Computed values

Within PBE, Y4Pd4SiBi (space group P4/m, #83) is found to have a crystal density of 7.692 g/cm3, a ⟨d_NN⟩ of 2.824 Å, a length of lattice vector a of 7.519 Å, a cell parameter along the c axis of 3.888 Å and an average distance from the Si site to its 4 nearest neighbors of 2.847 Å. Within PBE, HgZnSbI (space group P3m1, #156) (fixed HgZnAsI cell) is found to have a theoretical energy gap of 0.00 eV. Li2TaNbO6 (space group R-3) (+2.4% uniaxial strain along [1-100]) was studied in PBE, where its length of lattice vector a equals 5.301 Å, its cell parameter along the c axis equals 13.75 Å, its crystal density equals 5.790 g/cm3, its ⟨d_NN⟩ equals 2.001 Å, its smallest first-neighbour distance of tantalum equals 1.996 Å and its longest center-to-vertex distance in the Ta coordination polyhedron equals 2.007 Å. Gd2Ni3Ge5 (space group Ibam, #72) was studied in PBE+U, where its highest spin moment of any atom equals 6.910 μB. Within PBE+D4, Al4Sb3Bi (space group P-4m2, #115) is found to have a lowest zone-center optical phonon frequency (negative if imaginary) of 43.79 cm-1. Within PET-MAD-S 1.6 (machine-learned potential), ordered Hg0.8Zn0.2S (space group R3m, #160) is found to have a formation energy of -0.36 eV per atom. Within r²SCAN, ZnCdNb2O7 (space group Imma, #74) is found to have a volume of 12.3 Å³/atom. Within PBE, ordered In0.5Al0.5Sb (space group P-4m2, #115) (-1.5% equibiaxial strain in (001)) is found to have a lowest zone-center optical phonon frequency (negative if imaginary) of 59.38 cm-1. Within r²SCAN, NbMoCSi (space group R3m) (-2.4% biaxial strain in the (11-20) plane) is found to have a length of lattice vector a of 3.099 Å, a cell parameter along the c axis of 18.81 Å, a crystal density of 7.100 g/cm3, a ⟨d_NN⟩ of 2.230 Å, a smallest first-neighbour distance of carbon of 2.085 Å and a longest center-to-vertex distance in the C coordination polyhedron of 2.179 Å. ScAlN2 (space group R-3m) (+1% uniaxial strain along [11-20]) was studied in PET-OMat-S (machine-learned potential), where its strain energy E_s equals 1.029 meV/atom and its uniaxial normal stress (compression negative) equals 3.351 GPa. Lu5Ni2In4 (space group Pbam) was studied in PBE, where its formation energy equals -0.52 eV per atom. Experimentally, BN (hexagonal layered, P63/mmc) has a band gap of 6.08 eV (two-photon excitation spectroscopy). BN (space group Fmm2) was studied in GW (G₀W₀@PBE), where its theoretical energy gap equals 4.97 eV. Within PW91, rutile-type MgH2 (at 8 gigapascals) is found to have a CBM effective mass of 0.53 m₀. Measurements on Ta2O5 (Amm2) find a band gap of 4.0 eV (powder, diffuse reflectance). Ta2O5 (space group I4/mmm) was studied in r2SCANh, where its theoretical minimum direct band gap equals 2.864 eV. Experimentally, unstrained CaF2 (fluorite, Fm-3m) has an electronic permittivity of 2.06 (above 10^12 Hz). CaF2 (space group Fm-3m, #225) (-0.5% equibiaxial strain in (111)) was studied in r²SCAN, where its lowest zone-center optical phonon frequency (negative if imaginary) equals 258.2 cm-1 and its orientationally averaged electronic relative permittivity ε_r,∞ equals 2.196. TaHfW2N4 (space group Pmm2, #25) (Pmm2 ordering, 67% unlike pairs) was studied in WC (remark: doubtful: it includes the strain energy of another functional's geometry), where its E − E(Pmm2 order, 44% unlike pairs) equals -21.97 meV/atom. Within PBEsol, MnVP2 (space group P-3m1, #164) is found to have a net spin moment of 0.30 μB/atom. 2H-WSSe (space group P6_3mc, #186) was studied in PBE+D3(BJ), where its G_Hill equals 47.86 GPa, its modulus of elasticity (Hill average) equals 114.4 GPa, its second-order elastic constant C11 equals 227.2 GPa, its second-order elastic constant C12 equals 44.18 GPa and its second-order elastic constant C13 equals 12.20 GPa. A two-dimensional crystal of In6TeS5 (uniaxially strained by -1.5% along a shortest lattice vector) was studied in PBE (remark: doubtful), where its ionization potential (IP) equals 6.33 eV. CdZn2Se3 (space group P3m1, #156) was studied in PBE+D3, where its directionally averaged hole effective mass (harmonic mean) equals 0.220 m₀. ZrWO5 (space group Pmn2_1, #31) was studied in PBEsol, where its directionally averaged hole effective mass (harmonic mean) equals 2.712 m₀. Within PBEsol, K2NiO2 (space group I4/mmm) (-3% biaxial strain in the (001) plane) is found to have a lowest zone-center optical phonon frequency (negative if imaginary) of 89.80 cm-1. WMoCo6 (space group P-6m2) (at 20 GPa) was studied in PBE, where its length of lattice vector a equals 4.993 Å, its cell parameter along the c axis equals 4.003 Å, its crystal density equals 12.17 g/cm3 and its ⟨d_NN⟩ equals 2.440 Å. Measurements on TaAl3 (I4/mmm) find a volume of 15.75 Å³/atom (293 K, diffraction). D022 TaAl3 (space group I4/mmm, #139) was studied in EAM (force field), where its volume equals 16.8 Å³/atom.